We ran EAM (force field) on Co (Fm-3m) (+1.2% biaxial strain in the (001) plane) and found that its volume is 11.4 Å³ per atom. Experiment gives unstrained Co (Fm-3m) a volume of 11.17 Å³/atom (diffraction).
When Si3Ge3N8 (C2) is calculated with DFT (PBE), the volume is 10.8 Å³ per atom.
We ran WC on CsAlS$_2$ (cesium aluminum sulfide) (Fd$\bar{3}$m) and found that its volume is 32.5 Å³ per atom.
We ran PET-MAD-S 1.6 (machine-learned potential) on Nb4C3N (Pm-3m) and found that its volume is 11.3 Å³ per atom.
When Ga$_2$TeSe (R3m) is calculated with DFT-LDA, the volume is 26.2 Å³ per atom.
When HfMoN$_2$ (hafnium molybdenum nitride) (P3m1) is calculated with MACE-MPA-0 (machine-learned potential), the volume is 11.0 Å³ per atom.
When Ga$_4$PAs$_2$Sb (Pm) ((001) in-plane biaxial strain of -1.2%) is calculated with GFN1-xTB (tight binding), the volume is 24.4 Å³ per atom.
When cubic TaBiBa$_2$O$_6$ ((110) in-plane biaxial strain of +0.5%) is calculated with PET-OMat-S (machine-learned potential), the volume is 16.5 Å³ per atom.
When AuScO$_2$ (gold scandium oxide) (R$\bar{3}$m) is calculated with DFT (PBEsol), the volume is 13.6 Å³ per atom.
When Mn$_2$TlP$_3$ (manganese thallium phosphide) (P$\bar{6}$m2) (pressure: 9 GPa) is calculated with DFT (PBEsol), the volume is 14.3 Å³ per atom.
When PdNi$_2$ intermetallic (Immm) ((010) in-plane biaxial strain of +1%) is calculated with DFT (PBEsol), the volume is 12.0 Å³ per atom.
We ran GFN1-xTB (tight binding) on TaMo$_3$S$_8$ (tantalum molybdenum sulfide) (P$\bar{6}$m2) and found that its volume is 17.6 Å³ per atom.
When Na2AuNbO4 (P-6m2) is calculated with DFT (PBE), the volume is 15.5 Å³ per atom.
When 6H-SiC (P63mc) is calculated with DFT-LDA, the volume is 10.2 Å³ per atom. Experiment gives it a volume of 10.36 Å³/atom (6-layer polytype, diffraction).
When MoSi$_2$C$_3$ (Imm2) is calculated with DFT (PBE), the volume is 11.4 Å³ per atom.
When Sc$_2$GaAlO$_6$ (scandium gallium aluminum oxide) (P$\bar{6}$m2) ((0001) in-plane biaxial strain of -1.2%) is calculated with DFT (r2SCAN), the volume is 10.6 Å³ per atom.
We ran DFT (PBE) on AlGa$_2$N$_2$P (P3m1) ((0001) in-plane biaxial strain of -1.5%) and found that its volume is 13.8 Å³ per atom.
When bct Sn (I4/mmm) is calculated with DFT (PBEsol), the volume is 27.1 Å³ per atom. In experiments on it, the volume is 29.51 Å³/atom (diffraction).
We ran MACE-MPA-0 (machine-learned potential) on cubic MnCsF$_3$ (Pm$\bar{3}$m) (remark: not the ground state) and found that its volume is 17.1 Å³ per atom.
We ran PET-OMat-S (machine-learned potential) on ZrNbN$_2$ (zirconium niobium nitride) (P$\bar{6}$m2) (uniaxial strain ε = +2.4% along [11$\bar{2}$0]) and found that its volume is 11.6 Å³ per atom.
When Al$_5$P$_4$As (Imm2) (uniaxial strain ε = -2% along [100]) is calculated with DFT (PBEsol), the volume is 20.7 Å³ per atom.
We ran DFT (r2SCAN) on arsenopyrite-type CoSb$_2$ and found that its volume is 20.0 Å³ per atom.
We ran PET-OMat-S (machine-learned potential) on L12 NiFe$_3$ (Pm$\bar{3}$m) ((111) in-plane biaxial strain of -3.6%) and found that its volume is 9.8 Å³ per atom.
We ran DFT (PBEsol) on NaInSe$_2$ (sodium indium selenide) (R$\bar{3}$m) (uniaxial strain ε = +1.2% along [1$\bar{1}$00]) and found that its volume is 23.9 Å³ per atom. Experimentally, unstrained NaInSe2 (R-3m) has a volume of 23.79 Å³/atom (diffraction).
When Si$_5$Ge$_3$ (P$\bar{4}$3m) is calculated with DFT-LDA, the volume is 20.8 Å³ per atom.
We ran DFT (PBE) on Ga-II (I$\bar{4}$3d) and found that its volume is 18.9 Å³ per atom. Experiment gives Ga (Cmcm) a volume of 18.68 Å³/atom (257 K, diffraction).
When MgPb$_2$Se$_2$Te (P$\bar{3}$m1) (uniaxial strain ε = +2.4% along [0001]) is calculated with DFT (PBEsol), the volume is 27.5 Å³ per atom.
We ran DFT-LDA on Mn$_2$Ti Laves phase ((0001) in-plane biaxial strain of -1%) and found that its volume is 11.7 Å³ per atom. Experiment gives unstrained Mn2Ti (P63/mmc) a volume of 13.38 Å³/atom (diffraction).
When Co3Ag (Pmmm) (+3% biaxial strain in the (001) plane) is calculated with DFT (PBEsol), the volume is 12.4 Å³ per atom.
We ran DFT (PBE) on orthorhombic ScGdO$_3$ (uniaxial strain ε = -1.5% along [100]) and found that its volume is 12.7 Å³ per atom. When unstrained ScGdO3 (Pnma) is measured, the volume is 12.47 Å³/atom (diffraction).
We ran MACE-MPA-0 (machine-learned potential) on SnTiSi$_2$O$_8$ (P3) (P3-ordered, unlike-pair fraction 100%) and found that its volume is 19.8 Å³ per atom.
We ran DFT (PBE) on WTiO$_4$ (tungsten titanium oxide) (Cmmm) and found that its volume is 11.0 Å³ per atom.